Calculated properties

[DFT-LDA] trigonal YAgSe2 (P-3m1, #164): atomic volume = 22.1 Å3/atom
[GGA-PBEsol] monoclinic Ag2CdGeS3Se (Cm, #8): atomic volume = 23.0 Å3/atom
[rVV10] TaW2S2Se4 (P3m1): atomic volume = 20.9 Å3/atom
[OFR2] hexagonal Zr6PtBi2 (P-62m, #189): atomic volume = 22.3 Å3/atom
[GGA-PBEsol] cubic LiAlC (F-43m, #216): atomic volume = 9.8 Å3/atom
[r²SCAN] trigonal VSi4C5 (P3m1, #156): atomic volume = 10.6 Å3/atom
[HSE] trigonal Al5InAs6 (P-31m, #162): atomic volume = 18.9 Å3/atom
[MACE-MPA-0 (machine-learned potential)] tetragonal SnSiGe2 (P-4m2, #115), at 1 GPa: atomic volume = 24.6 Å3/atom
[MACE-MPA-0 (machine-learned potential)] tetragonal PtCuAl6 (P4/mmm, #123): atomic volume = 14.9 Å3/atom
[GGA-PBEsol] 2H-zinc monoselenide: atomic volume = 22.4 Å3/atom; vs experiment: volume 22.39 Å³/atom (diffraction)
[PET-MAD-S 1.6 (machine-learned potential)] MgHf3N4 (Pm-3m): atomic volume = 11.3 Å3/atom
[DFT-LDA] trigonal Ba2YS3 (P-3m1, #164): atomic volume = 26.3 Å3/atom